Compound	Space group	Case	Method	Remark	Result	measured
PdPt2Fe6Mn	No. 99	-	GGA-PBEsol	-	E_f 0.0 eV per atom	-
tetragonal spinel Mn2ZnO4	-	-	DFT-LDA	not the ground state	total magnetic moment per atom 1.1 μB/atom	-
PtNi3	P2/m	-	revTPSS	-	total magnetic moment per atom 0.5 μB/atom	Ni0.75Pt0.25 (alloy): saturation moment per atom = 0.44 μB
Al4SeS3	Pm	-	GGA-PBEsol	without LO-TO splitting	highest phonon wavenumber at q = 0 (without LO–TO splitting) 482 1/cm	-
SiO2	No. 15	(010) in-plane biaxial strain of -0.8%	non-SCC DFTB (tight binding)	-	atomic volume 14 Å³ per atom	unstrained SiO2 (C2/c): volume = 17.22 Å³/atom (diffraction)
SnPbAu2O4	No. 164	-	WC	-	E_f -0.7 eV per atom	-
AlGaYN3	No. 8	Cm ordering, 29% unlike pairs	PET-MAD-S 1.6 (machine-learned potential)	-	E_rel (reference: Cm ordering, 57% unlike pairs) 0.757 meV atom⁻¹	-
NbHfLaKO6	No. 216	-	GGA-PBEsol	-	mean density of states in a window of roughly ±0.2 eV centred on E_F 0.249 states/eV per atom	-
NbLi2SbO6	No. 146	-	revPBE	-	computed smallest valence-to-conduction band gap at the same k-point 3.077 eV	-
Al5Nb	No. 182	ε_[0001] = +1.6%, uniaxial	AM05	-	strain-induced change in total energy 1.675 meV atom⁻¹; uniaxial stress σ (positive in tension) 2.506 GPa	-
NiAs-type MnSe	P63/mmc	-1% uniaxial strain along [1-100]	PET-OMat-S (machine-learned potential)	-	lowest optical phonon frequency at Γ (imaginary shown as negative) 126.8 1/cm	-
AlGaLi2O4	No. 7	-	PBE+D4	-	E_f -2.4 eV per atom	-
In5N2Sb3	No. 119	(001) in-plane biaxial strain of -0.8%	GGA-PBE	-	lattice constant a 4.107 Å; length of lattice vector c 31.74 Å; mass density 6.001 g/cm3; nearest-neighbor distance averaged over all atoms 2.501 Å; shortest N nearest-neighbour distance 2.297 Å; longest N bond length in the first coordination shell 2.311 Å	-
NbHf3N4	No. 65	-	PET-OMAD-S (machine-learned potential)	-	G_H 152.4 GPa; Young's modulus (Voigt–Reuss–Hill average) 381.3 GPa; isotropic Poisson ratio (VRH) 0.251; polycrystalline longitudinal sound velocity 6.001 km/s; aggregate shear-wave velocity V_S 3.461 km/s; Debye temperature (elastic) 511.9 K	-
ordered Ba0.5Sr0.5O	No. 166	sheared by +2.25% between the [0001] and [11-20] axes	DFT-LDA	-	computed band-gap energy 2.2 eV	-
Al2NiRu	No. 123	-	MACE-MPA-0 (machine-learned potential)	without LO-TO splitting	highest phonon wavenumber at q = 0 (without LO–TO splitting) 349 1/cm	-
Ni2PI	Cm	+2.4% biaxial strain in the (001) plane	PBE+SOC	-	mean density of states in a window of roughly ±0.2 eV centred on E_F 0.703 states/eV per atom	-
In3Ag12Au	No. 47	ε_[010] = +1.6%, uniaxial	LAK	-	mean density of states in a window of roughly ±0.4 eV centred on E_F 0.273 states/eV per atom	-
MgSiO3	No. 161	ε_[1-100] = -0.8%, uniaxial	rigid-ion Morse (force field)	-	strain-induced change in total energy 0.503 meV atom⁻¹; uniaxial stress σ (positive in tension) -2.289 GPa	-
ordered Hf0.5Zr0.5N	No. 164	ε_[11-20] = +1.5%, uniaxial	DFT-LDA	-	mean density of states in a window of roughly ±0.2 eV centred on E_F 0.270 states/eV per atom; strain-induced change in total energy 3.633 meV atom⁻¹; uniaxial stress σ (positive in tension) 7.028 GPa	-
HfZrTiN3	Imm2	-	DFT-LDA	-	mean density of states in a window of roughly ±0.2 eV centred on E_F 0.371 states/eV per atom	-
Na2AgBi3S6	C2/m	+1% biaxial strain in the (001) plane	r²SCAN	doubtful	hole effective mass (harmonic mean over directions) 0.517 m₀	-
TiSnSrBaO6	No. 47	ε_[001] = +1.5%, uniaxial	rigid-ion Morse (force field)	-	strain-induced change in total energy 2.205 meV atom⁻¹; uniaxial stress σ (positive in tension) 3.576 GPa	-
B1 SiC	-	-	GGA-PBE	-	mean density of states in a window of roughly ±0.2 eV centred on E_F 0.141 states/eV per atom	-
TiCu3O4	P2/m	at 4.5 GPa	GGA-PBEsol	-	mean density of states in a window of roughly ±0.2 eV centred on E_F 0.266 states/eV per atom; electron spin polarization in an energy window around E_F -56.98 %; largest atomic spin magnetic moment 0.510 μB	-
AlIn2As2Sb	No. 156	at 2 GPa	DFT-LDA	-	atomic volume 27 Å³ per atom	-
Ga6SbBi5	No. 25	ε_[100] = +1.6%, uniaxial	MACE-MPA-0 (machine-learned potential)	-	strain-induced change in total energy 1.363 meV atom⁻¹; uniaxial stress σ (positive in tension) 0.834 GPa	-
Co2RhIr	No. 166	-	GGA-PBE	doubtful: it includes the strain energy of another functional's geometry	E_f 0.1 eV per atom	-
GaIn2AsSb2	No. 156	-	r²SCAN+rVV10	-	lowest optical phonon frequency at Γ (imaginary shown as negative) 34.73 1/cm	-
AlBNSb	R3m	-	GGA-PBEsol	-	lattice constant a 3.398 Å; length of lattice vector c 17.32 Å; mass density 4.991 g/cm3; nearest-neighbor distance averaged over all atoms 1.843 Å	-
CoPt5Si2Ge	No. 6	(001) in-plane biaxial strain of -1%	MACE-MPA-0 (machine-learned potential)	-	strain-induced change in total energy 2.135 meV atom⁻¹; avg. in-plane stress (+ = tension) -2.383 GPa	-
CuNi2Co	No. 160	-	GGA-PBE	-	lattice constant a 2.497 Å; length of lattice vector c 24.73 Å; mass density 8.947 g/cm3; nearest-neighbor distance averaged over all atoms 2.478 Å; shortest Ni nearest-neighbour distance 2.459 Å; longest Ni bond length in the first coordination shell 2.536 Å	-